DFT results

Crystal; Symmetry; System; Functional; Remark; Result; experimental value
RbMgLiTe2; I-4m2; -; GGA-PBEsol; without LO-TO splitting; highest optical phonon frequency at Γ 320 cm⁻¹; -
Pd₄InSn₂Sb; I4/mmm, no. 139; -; GGA-PBEsol; doubtful; density of states N(E) averaged over approximately E_F ± 0.2 eV 0.561 states/eV per atom; -
FeTi₂Te₄; C2/m, no. 12; -; r²SCAN; -; K_0 71 GPa; -
Ta₅VRhNi; P1, no. 1; 58% unlike-species pairs, P1 ordering; PET-OMat-S (machine-learned potential); -; volume per atom 16 A^3/atom; -
CaAgZnSi₂; I4̄m2, no. 119; -; HSE; -; "c33 154.6 GPa; c44 57.58 GPa; Hill-averaged Poisson ratio 0.236; polycrystalline longitudinal sound velocity 5.475 km/s; shear sound speed (polycrystalline) 3.219 km/s; θ_D from the mean sound velocity 400.4 K"; -
In₅C₃As; P6₃mc, no. 186; -; SevenNet-0 (machine-learned potential); -; formation energy per atom 0.8 eV/atom; -
sellaite (magnesium difluoride); -; -; GW (G0W0@PBEsol); -; calculated energy gap 11.4 eV; band gap = 12.4 eV (reflectance)
IrI3; R-3; -; r2SCAN+rVV10; -; volume per atom 33 A^3/atom; -
InPd4BiSb2; P1; -; GGA-PBEsol; -; volume per atom 20 A^3/atom; -
EuCd2; Imma; -; r²SCAN; -; "density of states N(E) averaged over approximately E_F ± 0.4 eV 1.850 states/eV per atom; spin polarisation near the Fermi level 71.61 %; largest single-site spin moment (m_max) 6.534 μB"; -
CsCl-type plutonium monosulphide; -; -; r²SCAN; -; magnetic moment 3.0 Bohr magnetons per atom; -
NiZrGeAs; P4/nmm; at 2 GPa; GGA-PBEsol; -; "a-axis length 3.699 Å; cell length c 9.064 Å; crystallographic density D_x 7.967 g/cm^3; nearest-neighbor distance averaged over all atoms 2.528 Å; minimum first-shell distance around Zr 2.759 Å; d_max from Zr to its first coordination shell 2.997 Å"; -